Calculated properties

Ag2GaBS4 [I-4, #82], (100) facet, 11.0 Å film | HSE06 | computed smallest valence-to-conduction band gap at the same k-point: 2.243 eV
HgZnS2 [Cm, #8] | HSE06 | computed smallest valence-to-conduction band gap at the same k-point: 1.516 eV
ε-InSe [P-6m2, #187], two-dimensional (2D) nanosheet, 2 layers | GLLB-SC | computed smallest valence-to-conduction band gap at the same k-point: 1.999 eV [expt.: InSe (P-6m2): optical gap 1.9 eV (film, 2 layers, 300 K, photoluminescence)]
Al4AsSb3 [P3m1], (11-20) surface, 4.3 Å film | HSE06 | computed smallest valence-to-conduction band gap at the same k-point: 2.323 eV
SnSSe [C2/c, #15], two-dimensional (2D) nanosheet, 2 layers | r²SCAN+rVV10 | computed smallest valence-to-conduction band gap at the same k-point: 1.536 eV
MgCdSeTe [R3m], (11-20) surface, 6.6 Å film | HSE06 | computed smallest valence-to-conduction band gap at the same k-point: 2.741 eV
Ag2TeS3 [Cc], (010) surface, 5.7 Å film | r2SCAN | computed smallest valence-to-conduction band gap at the same k-point: 1.910 eV
Ag2TeI4 [I4/m, #87] | PBEsol | computed smallest valence-to-conduction band gap at the same k-point: 1.519 eV
BaPdS2 [Cmcm, #63], (110) facet, 11.3 Å film | HSEsol | computed smallest valence-to-conduction band gap at the same k-point: 1.649 eV
PbO [P63mc, #186] | HSE06 | computed smallest valence-to-conduction band gap at the same k-point: 2.825 eV | orientationally averaged effective hole mass (harmonic average): 1.158 mₑ [expt.: PbO (P4/nmm): smallest direct gap 2.84 eV (300 K, optical absorption)]
MgPb3S4 [R-3m, #166] | HISS | computed smallest valence-to-conduction band gap at the same k-point: 1.379 eV
CsAuTe [Pmma, #51], (001) facet, 21.8 Å film | HSE03+SOC | computed smallest valence-to-conduction band gap at the same k-point: 1.601 eV
In2GaAlTe4 [C2, #5], (100) facet, 17.6 Å film | HISS | computed smallest valence-to-conduction band gap at the same k-point: 1.508 eV
MgY2F8 [C2/m, #12] | rVV10 | computed smallest valence-to-conduction band gap at the same k-point: 7.035 eV
CdZnS2 [P-4m2, #115], (100) facet, 5.9 Å film | HSE06 | computed smallest valence-to-conduction band gap at the same k-point: 2.926 eV
YNbN2 [Pnma, #62], (100) facet, 5.6 Å film | r2SCAN (remark: doubtful: the gap is so narrow that the bands may be crossed or inverted) | computed smallest valence-to-conduction band gap at the same k-point: 0.342 eV
Ag2ZnIn2S5 [Cm, #8], (010) facet, 7.9 Å film | optPBE-vdW | computed smallest valence-to-conduction band gap at the same k-point: 1.052 eV
Ga3AlN4 [Cm, #8] | PBEsol | computed smallest valence-to-conduction band gap at the same k-point: 2.393 eV [expt.: Ga3AlN4 (alloy, P63mc): band gap 3.95 eV (film, 106 nm, 300 K, spectroscopic ellipsometry)]
In2Te3 [R-3c, #167], (10-11) facet, 12.2 Å film | HSEsol | computed smallest valence-to-conduction band gap at the same k-point: 0.990 eV [expt.: bulk In2Te3 (F-43m): smallest direct gap 1.14 eV (298 K)]
SiSn [P4322], (110) surface, 8.5 Å film, hydrogen-capped | WC | computed smallest valence-to-conduction band gap at the same k-point: 0.896 eV
YAgSe2 [P-3m1, #164], (11-20) facet, 12.1 Å film | optB88-vdW | computed smallest valence-to-conduction band gap at the same k-point: 1.713 eV
MgTe, (010) thin film, about 14 Å thick | r2SCAN | computed smallest valence-to-conduction band gap at the same k-point: 3.081 eV
SnTiO3 [P21/m, #11], (010) facet, 7.5 Å film | optB86b-vdW | computed smallest valence-to-conduction band gap at the same k-point: 2.718 eV
Sb4S2SeTe3 [Cm, #8] | HSE06+D3(BJ) | computed smallest valence-to-conduction band gap at the same k-point: 0.987 eV
MoSeTe [Imm2, #44], two-dimensional (2D) nanosheet, 1 layer | r²SCAN+rVV10 | computed smallest valence-to-conduction band gap at the same k-point: 1.288 eV
ScSe2, (001) thin film, about 10 Å thick, with S for the outermost Se | HSEsol | computed smallest valence-to-conduction band gap at the same k-point: 2.127 eV
MgCd4Se5 [I-4, #82], (100) facet, 4.8 Å film | LDA | computed smallest valence-to-conduction band gap at the same k-point: 1.695 eV
Zn3Sb2 [P-1], (100) surface, 8.4 Å film | r2SCAN | computed smallest valence-to-conduction band gap at the same k-point: 0.746 eV
SrAg2Te2 [P-3m1, #164] | PBEsol | computed smallest valence-to-conduction band gap at the same k-point: 0.820 eV
BiAlO3, (100) thin film, about 8 Å thick (on the ordered crystal's own axes) | PBEsol | computed smallest valence-to-conduction band gap at the same k-point: 2.574 eV
LiAlSe2 [I-42d, #122], (110) facet, 4.1 Å film | LAK | computed smallest valence-to-conduction band gap at the same k-point: 3.922 eV [expt.: bulk LiAlSe2 (Pna21): band gap 3.6 eV (powder, optical band gap)]
GaBN2 [P3m1, #156] | HSE06 | computed smallest valence-to-conduction band gap at the same k-point: 4.906 eV